Na2LiTaS4 (P-42m), +1% uniaxial strain along [100] by DFT (LDA) → computed minimum direct energy gap 3.196 eV
Na2TlSbSe4 (I-42m), on the lattice of Na2TlPSe4 by DD-RSH-CAM → computed minimum direct energy gap 2.761 eV
SrCa2N2 (P-3m1) by DFT (LDA) → computed minimum direct energy gap 1.788 eV
platinum(IV) fluoride (Fdd2) by HSEsol+SOC → computed minimum direct energy gap 3.250 eV
Ag2Al2Se3Te (C2), -3% biaxial strain in the (001) plane by DFT-HSE06 → computed minimum direct energy gap 2.291 eV
CsAgHfF6 (P312), +6.75% shear strain between [1-100] and [11-20] by rSCAN → computed minimum direct energy gap 3.864 eV
Rb2PdH6 (Fm-3m), +1.6% uniaxial strain along [110] by MGGAC → computed minimum direct energy gap 4.232 eV
ordered Cd0.5Zn0.5S (Pmn21), on the lattice of HgZnS2 by r²SCAN+SOC → computed minimum direct energy gap 1.902 eV
Ba2SeH2 (I4/mmm) by DFT-HSE06 → computed minimum direct energy gap 2.977 eV, G_VRH 17.34 GPa, Hill-averaged Young's modulus 44.75 GPa, elastic stiffness constant C11 79.37 GPa, elastic stiffness constant C12 11.01 GPa, elastic stiffness constant C13 19.12 GPa
PbCd3TeSSe2 (Cm), on the lattice of PbZn3TeSSe2 by HSEsol (remark: doubtful: a control may not isolate what it is meant to, or may not be quite as described) → computed minimum direct energy gap 2.346 eV
Cu2Bi2O2SSe (P4mm) by PBEsol+D3(BJ) → computed minimum direct energy gap 0.728 eV [observed: BiCuOS0.5Se0.5 (alloy, P4/nmm): band gap 0.89 eV (infrared diffuse reflectance)]
NaCaAt3 (P63/mmc), at 2 GPa by DFT-PBEsol → computed minimum direct energy gap 1.390 eV